When ZnCdSSe (space group Pm) (-2% uniaxial strain along [010]) is calculated with GLLB-SC, the hole mass (harmonic mean over directions) is 0.332 m_e.
We ran PBE on SnSi₃ (space group Pmma) (+1.5% uniaxial strain along [010]) and found that its lattice constant a is 3.977 Å, its lattice constant b is 4.144 Å, its lattice constant c is 11.59 Å, its density is 3.527 g/cm³, its mean distance to the nearest neighbour is 2.441 Å and its shortest distance from Si to its first shell of neighbours is 2.392 Å.
We ran PBEsol on MnAs (space group P63/mmc) and found that its volume is 14.9 Å³ per atom. Experiment gives MnAs (Pnma) a volume of 16.73 Å³/atom (diffraction).
We ran PBE on Cu₂NiIn (space group F4̄3m) and found that its calculated band gap is 0.00 eV.
When In₂TlGaTe₄ (space group I222) (-3.6% biaxial strain in the (100) plane, other dimensions held) is calculated with PET-OMat-S (machine-learned potential), the energy relative to the unstrained cell is 12.29 meV/atom and the mean in-plane stress, positive in tension is -1.843 GPa.
When CdHgBr2I2 (space group P-4m2) is calculated with GLLB-SC, the mean electron mass is 0.32 electron masses.
When CdMgTe2 (space group P3m1) (+1.6% biaxial strain in the (0001) plane) is calculated with GW (G₀W₀@PBEsol), the calculated band gap is 2.06 eV.
We ran LDA on HgBe₃S₄ (space group P3m1) and found that its hole mass (harmonic mean over directions) is 0.625 m_e.